DFT results

- NiB (space group P63/mmc), +3% biaxial strain in the (0001) plane: DFT-PBEsol volume 8.6 Å³/atom; vs measured: unstrained NiB (Cmcm): volume = 8.02 Å³/atom (diffraction)